First-principles data

Cu₁₅ZnAl₄ (space group P4/mmm, no. 123)
functional: r2SCAN
atomic volume: 12 Å³/atom

ScZr3 (space group Pmm2)
functional: r2SCAN
ε2 at 3 eV excluding the intraband (Drude) term: 15
ε2 at 5 eV excluding the intraband (Drude) term: 7.3

yttrium(III) sulfide (space group C2/c, no. 15)
functional: r²SCAN+rVV10
atomic volume: 26 Å³/atom
lab value: Y2S3 (P21/m): volume 23.57 Å³/atom (293 K, diffraction)

SrCa₂F₆ (space group I4/mmm, no. 139)
functional: r2SCAN
electron effective mass mn* (density of states): 0.60 m₀
conduction-band effective DOS at 300 K: 1.2e+19 per cm³
spacing of the two lowest CBs: 1.10 eV
hole effective mass mp*: 2.8 m₀
DOS effective mass m*_DOS (holes): 7.7 m₀
300 K effective density of valence-band states NV: 5.3e+20 per cm³

LaScAl₂ (space group P4/mmm, no. 123)
functional: r2SCAN
color coordinate L*: 81
color coordinate a*: 4
CIE 1976 b* coordinate: -1
C*: 4

Ti₃VMn₂ (space group P4/mmm, no. 123)
functional: r2SCAN
magnitude of the Mn quadrupole coupling constant: 11.4 MHz
maximum manganese nuclear quadrupole resonance (NQR) frequency: 3.43 MHz

Ti2Co5GaB2 (space group P4/mbm)
functional: r2SCAN
D(EF): 0.40 per eV per atom

Rb3AcNp2O9 (space group P-3m1)
functional: HSE06
computed bandgap energy: 3.6 eV

Y₃Ag₄ (space group I4/mmm, no. 139)
functional: r2SCAN
net magnetic moment μ: 0.0 μB/atom

Sr3LaMn2W2O12 (space group P1)
functional: r²SCAN+U
NN W–O separation: 1.90 angstrom
NN Mn–O separation: 2.09 angstrom
NN La–O separation: 2.38 angstrom
NN Sr–O separation: 2.48 angstrom

Mg₃Ag₂Ga₄ (space group C2/m, no. 12)
functional: r2SCAN
44 component of the elastic stiffness tensor in Voigt notation: 23.0 GPa
55 component of the elastic stiffness tensor in Voigt notation: 33.9 GPa
66 component of the elastic stiffness tensor in Voigt notation: 31.2 GPa
15 component of the elastic stiffness tensor in Voigt notation: -17.8 GPa
25 component of the elastic stiffness tensor in Voigt notation: -14.4 GPa
35 component of the elastic stiffness tensor in Voigt notation: -3.0 GPa

Ti₄Rh₇Ge₆ (space group Im3̄m, no. 229)
functional: r2SCAN
ε2 at 0.5 eV excluding the intraband (Drude) term: 7.2
ε2 at 0.75 eV excluding the intraband (Drude) term: 29
ε2 at 1 eV excluding the intraband (Drude) term: 32
ε2 at 1.25 eV excluding the intraband (Drude) term: 29
ε2 at 1.5 eV excluding the intraband (Drude) term: 39
ε2 at 2 eV excluding the intraband (Drude) term: 26